compound & space group & theory & average volume per atom [Å³ per atom] & experiment \\
\hline
RhMgSc$_{3}$ & C2/m, monoclinic & r2SCAN & 21.0 & - \\
KCuCl4 & P21/c & r²SCAN+rVV10 & 24.9 & - \\
Mg5AgAu2 & Pbam & r2SCAN & 18.4 & - \\
ZnPtCa$_{2}$ & P2$_{1}$/m, monoclinic & r2SCAN & 24.4 & - \\
Y5Zn2Te & I4/mcm & r2SCAN & 26.4 & - \\
Ba$_{4}$Sb$_{2}$SiS$_{11}$ & Cmc2$_{1}$, orthorhombic & r²SCAN+rVV10 & 26.1 & - \\
In3Ga8Sn & R3m & r2SCAN & 21.2 & - \\
C$_{4}$H$_{4}$O$_{4}$N$_{2}$ & P2$_{1}$/c, monoclinic & r²SCAN+rVV10 & 9.9 & volume = 10.99 Å³/atom (296 K, diffraction) \\
Ga$_{3}$Au$_{2}$La & P6/mmm, hexagonal & r2SCAN & 19.8 & - \\
Fr$_{2}$NH$_{5}$ & Cm, monoclinic & r2SCAN & 22.0 & - \\
NaV$_{3}$P$_{3}$O$_{12}$ & Ima2, orthorhombic & r²SCAN+U & 11.8 & NaV3P3O12 (Imma): volume = 11.77 Å³/atom (diffraction) \\
In(SeO$_4$)F & C2/m & r2SCAN & 15.0 & - \\